{"formula": "Ga3Ti2Zr3", "sg": "No. 193", "xc": "DFT-r2SCAN", "log moment slope with log volume": 1.77, "hydrostatic bulk modulus [GPa]": 117}
{"formula": "CaCuAl3", "sg": "Pnma", "xc": "DFT-r2SCAN", "quadrupole coupling size (Cu) [MHz]": 4.71, "highest NQR line (Cu) [MHz]": 2.49}
{"formula": "Cu2Ag7", "sg": "I4/mmm", "xc": "DFT-r2SCAN", "states at the Fermi level [per eV per atom]": 0.27}
{"formula": "Na3Cr2MoO6", "sg": "C2/m", "xc": "r2SCAN+U", "hole mass (at 8° from a) [m_e]": 1.8, "hole mass (along b) [m_e]": 3.0, "hole mass (at 8° from the normal to the ab plane) [m_e]": 5.0}
{"formula": "FeLa2O6Pt", "sg": "No. 2", "xc": "r2SCAN+U", "sizes of spin moments (with spin-orbit coupling, Fe) [μB]": 3.35}
{"formula": "BaCl6V2", "sg": "No. 162", "xc": "r2SCAN+U+rVV10", "site moments (V) [μB]": 2.51}
{"formula": "Ag7NbS6", "sg": "No. 1", "xc": "r2SCAN shifted to the HSE06 gap", "refractive index at long wavelengths": 2.79, "electronic permittivity": 7.79, "refractive index at 589 nm": 3.30, "birefringence at long wavelengths": 0.086, "birefringence at 589 nm": 0.172, "onset of direct absorption at 1 per μm [eV]": 2.00}
{"formula": "Co3MnTi2", "sg": "No. 164", "xc": "DFT-r2SCAN", "shear modulus [GPa]": 99.3, "Young's modulus [GPa]": 248, "Poisson ratio": 0.25, "density [g/cm³]": 7.08, "hydrostatic bulk modulus [GPa]": 165, "universal anisotropy index": 0.11}
{"formula": "Li4O4Tc", "sg": "No. 2", "xc": "DFT-r2SCAN", "electron mass (at 12° from [1−11]) [m_e]": 16, "electron mass (at 25° from [011]) [m_e]": 19, "electron mass (at 16° from [11−1]) [m_e]": 39}
{"formula": "Ba3Bi2O9W", "sg": "No. 165", "xc": "DFT-r2SCAN", "density [g/cm³]": 7.83}
{"formula": "BrI5Rb6", "sg": "No. 12", "xc": "r2SCAN+rVV10", "mean Bader charge (Rb) [e]": 0.83, "mean Bader charge (I) [e]": -0.82, "mean Bader charge (Br) [e]": -0.85}
{"formula": "GaNi14P", "sg": "No. 123", "xc": "DFT-r2SCAN", "resistivity times mean free path along worst axis [×10⁻¹⁶ Ω m²]": 12.4, "spin polarisation of current [%]": 44}
{"formula": "MgInMoO4", "sg": "Imma", "xc": "r2SCAN+U", "electron mass (along a) [m_e]": 0.35, "electron mass (along c) [m_e]": 0.36, "electron mass (along b) [m_e]": 0.37}
{"formula": "BaCoF8Sr2", "sg": "No. 10", "xc": "DFT-HSE06", "calculated band gap [eV]": 5.54}
{"formula": "Ti4Al2ON", "sg": "P-3m1", "xc": "DFT-r2SCAN", "colour CIELAB (L*)": 77, "colour CIELAB (a*)": -2, "colour CIELAB (b*)": 1, "colour CIELAB (C*)": 3}
{"formula": "CuPdY2", "sg": "No. 11", "xc": "DFT-r2SCAN", "volume [Å³/atom]": 22.0}
{"formula": "AlBiO6Rh", "sg": "No. 163", "xc": "DFT-r2SCAN", "mean Bader charge (Bi) [e]": 2.50, "mean Bader charge (Al) [e]": 2.59, "mean Bader charge (Rh) [e]": 1.73, "mean Bader charge (O) [e]": -1.14}
{"formula": "Ag4Ga3Zn", "sg": "No. 71", "xc": "DFT-r2SCAN", "reflectance (450 nm) [%]": 80, "reflectance (550 nm) [%]": 80, "reflectance (633 nm) [%]": 81, "reflectance (650 nm) [%]": 81}
{"formula": "Br6K5Rb", "sg": "No. 12", "xc": "r2SCAN+rVV10", "gap slope with pressure [meV/GPa]": 167, "calculated gap slope with log volume [eV]": -2.88, "calculated least direct gap slope with log volume [eV]": -2.88, "hydrostatic bulk modulus [GPa]": 17.3}
{"formula": "CuMg3Si2", "sg": "No. 62", "xc": "DFT-r2SCAN", "absorption of a small sphere in water (400 to 700 nm) [μm²/μm³]": 16, "absorption of a small sphere in water (700 to 1350 nm) [μm²/μm³]": 5.1}
{"formula": "ZrIrGe", "sg": "Pnma", "xc": "DFT-r2SCAN", "remark": "metallic, and in good metals electrons carry most of the heat", "bulk over shear modulus": 2.06, "longitudinal sound speed [km/s]": 5.30, "transverse sound speed [km/s]": 2.88, "mean sound speed [km/s]": 3.21, "Debye temperature [K]": 373, "minimum lattice thermal conductivity [W/(m K)]": 0.94, "expt.": "Debye temperature 374 K (polycrystal, calorimetric, T^3 term of low-temperature specific heat)"}
{"formula": "Na9Sn4", "sg": "No. 194", "xc": "DFT-r2SCAN", "resistivity times mean free path along worst axis [×10⁻¹⁶ Ω m²]": 108}
{"formula": "BNNiSc", "sg": "No. 129", "xc": "DFT-r2SCAN", "bulk modulus [GPa]": 213}
{"formula": "Cl6Li2NaPu", "sg": "No. 146", "xc": "DFT-r2SCAN", "sizes of spin moments (with spin-orbit coupling, Pu) [μB]": 4.55, "net spin moment (with spin-orbit coupling) [μB per formula unit]": 4.85}